First-principles data

We ran SevenNet-l3i5+D3(BJ) (machine-learned potential) on TiSi2O6 [C222] and found that its heat of formation is -2.84 eV/atom.
When Pb$_2$AlTaO$_6$ [P4/mmm, tetragonal] ((001)-plane biaxial strain: -1%) is calculated with GLLB-SC (remark: doubtful), the electron band mass is 0.54 m₀.
Experimentally, SiC (P63mc) has a band gap of 3.3 eV (2H). We ran HSE06 on 2H-SiC [P63mc] and found that its computed VBM–CBM gap is 3.27 eV.
Experimentally, LaBO3 (P21/m) has a = 6.348, b = 5.084, c = 4.186 Å (diffraction, on the paper's own axes) and a density of 5.12 g/cm³ (high-temperature monoclinic, X-ray density). We ran PBE on H-LaBO3 [P21/m] and found that its unit-cell parameter a is 4.189 Å, its unit cell dimension b is 5.129 Å, its c is 6.428 Å, its density is 5.009 g/cm3, its mean NN distance is 1.587 Å and its angle between the a and c axes of the conventional cell is 108.4 degrees.
We ran PBE on wolframite-type iron(II) tungstate (spin-paired calculation) (remark: doubtful) and found that its relative energy vs. the run started from ferromagnetic order is 715.4 meV per Fe atom.
We ran rSCAN on Al4PAs2Sb [Pmm2] (+2.4% uniaxial strain along [100]) and found that its E(ε) − E(0) is 4.590 meV atom⁻¹ and its stress along the uniaxial loading direction (positive for tension) is 2.570 GPa.
We ran SCAN on NaAuAs [P6$_3$/mmc, hexagonal] and found that its average DOS within approximately ±0.2 eV of the Fermi level is 0.540 states/eV per atom.
We ran PBE+D3(BJ) on MgCu$_2$Se$_2$ [P$\bar{4}$m2, tetragonal] (under uniaxial strain of -0.5% in the [100] direction) and found that its mean atomic volume is 19.3 Å^3/atom.
When unstrained Ba3Al2Sn2 (Immm) is measured, the volume is 35.41 Å³/atom (diffraction). We ran PET-OMat-S (machine-learned potential) on Ba3Al2Sn2 [Immm] (+1.6% biaxial strain in the (001) plane) and found that its mean atomic volume is 37.2 Å^3/atom.
We ran LDA on KMgYN$_2$ [P$\bar{4}$m2, tetragonal] (at a pressure of 1 GPa) and found that its mean atomic volume is 20.1 Å^3/atom.
When In$_2$Al$_5$AsSb$_4$P$_2$ [Cm, monoclinic] (under uniaxial strain of -1% in the [100] direction) is calculated with PBEsol, the mean atomic volume is 26.7 Å^3/atom.
When Ti3Co3Ge2Si [P-6] (+1.5% biaxial strain in the (10-10) plane) is calculated with WC, the average DOS within approximately ±0.2 eV of the Fermi level is 0.761 states/eV per atom.
We ran PET-OMat-S (machine-learned potential) on Sc2ZnPb [P4/mmm] and found that its c$_{44}$ is 37.73 GPa and its Voigt-Reuss-Hill Poisson ratio ν$_{VRH}$ is 0.365.
When Mg$_{14}$SnSb [Amm2, orthorhombic] is calculated with PBEsol, the mean atomic volume is 22.8 Å^3/atom.
We ran PBE on GdCuAs$_2$ [P4/nmm, tetragonal] and found that its computed VBM–CBM gap is 0.00 eV.
When an atomically thin sheet of In$_3$GaSe$_3$S (+1.2% equibiaxial in-plane strain) is calculated with revPBE+D3(BJ), the E$_{vac}$ − E$_{CBM}$ is 4.24 eV.
We ran optB86b-vdW on Sn$_5$SSe$_5$Te$_4$ [P3m1, trigonal] (remark: doubtful: the average over energy may be far from the value at the Fermi level itself, and can even change the other way) and found that its average DOS within approximately ±0.4 eV of the Fermi level is 0.393 states/eV per atom.
When Pd2Si [P-62m] (at 5 GPa) is calculated with optB88-vdW, the average DOS within approximately ±0.2 eV of the Fermi level is 0.219 states/eV per atom.
We ran MACE-MPA-0 (machine-learned potential) on CoPt$_2$NiSi$_4$ [Pm, monoclinic] and found that its heat of formation is -0.62 eV/atom.
We ran PET-OMat-S (machine-learned potential) on Ti$_2$MnRh [P4/mmm, tetragonal] and found that its heat of formation is -0.63 eV/atom.
We ran PBEsol on FePd [P63/mmc] (+1% biaxial strain in the (0001) plane) and found that its unit-cell parameter a is 2.700 Å, its c is 8.502 Å, its density is 10.04 g/cm3, its mean NN distance is 2.636 Å, its shortest bond length from Fe to its first coordination sphere is 2.636 Å and its longest Fe–neighbour distance in the first coordination sphere is 2.700 Å.
When GeCP$_2$H$_5$I$_3$ [Amm2, orthorhombic] is calculated with LAK, the electron band mass is 0.41 m₀.
We ran r2SCAN on HfSn$_3$O$_8$ [I$\bar{4}$2m, tetragonal] (at a pressure of 7.5 GPa) and found that its unit-cell parameter a is 4.996 Å, its c is 10.50 Å, its density is 8.396 g/cm3, its mean NN distance is 2.006 Å, its shortest bond length from Sn to its first coordination sphere is 1.968 Å and its longest Sn–neighbour distance in the first coordination sphere is 2.027 Å.
We ran PBE on W$_2$MoO$_9$ [Cmmm, orthorhombic] ((001)-plane biaxial strain: -1%) and found that its longest Mo–neighbour distance in the first coordination sphere is 1.917 Å and its out-of-plane strain ε$_⊥$ for the (001) orientation is 0.118 %.